Simulation summary

DFT-HSE06 predicts that corundum-type Mg₄Ta₂O₉ has a mean atomic volume of 10.8 Å^3/atom. In experiments on it, the volume is 10.82 Å³/atom (diffraction).

DFT-PBEsol predicts that CsNbS₂ (space group P-6m2) has a G_Hill of 47.47 GPa, an isotropic Young's modulus in the Voigt–Reuss–Hill (VRH) scheme of 117.8 GPa, an elastic constant C11 of 140.0 GPa, an elastic constant C12 of 49.75 GPa, an elastic constant C13 of 30.67 GPa and an elastic constant C33 of 180.4 GPa.

SCAN predicts that AuSe (space group I4/m) has a D(E) averaged from about 0.2 eV below to about 0.2 eV above EF of 0.264 states/eV per atom.

DFT-HSE06 predicts that Sc₃InAl₂N₆ (space group Amm2) (ε_[010] = +2.4%, uniaxial) has a calculated electronic band gap of 1.84 eV.

DFT-HSE06 predicts that 87R-SiC (+1.2% equibiaxial strain in (11-20)) has a calculated minimum direct band gap of 4.033 eV, a ΔE vs. the undeformed cell of 5.294 meV atom⁻¹ and a mean in-plane stress σ∥ (positive = tensile) of 6.762 GPa. Experimentally, unstrained SiC (cubic, F-43m) has a smallest direct gap of 6.0 eV (300 K).

DFT (LDA) gives CsRbK₂Sr₄Bi₄ (space group I4mm) (-0.8% equibiaxial strain in (001)) a calculated minimum direct band gap of 0.532 eV.

DFT-PBEsol gives Hf₂FeAl (space group P4/mmm) (moments aligned in the same direction) a mean atomic volume of 16.7 Å^3/atom.

HSE06+D3(BJ) gives C₁₀H₆Br₂AuI₄N₂ (space group P-1) a mean atomic volume of 17.7 Å^3/atom.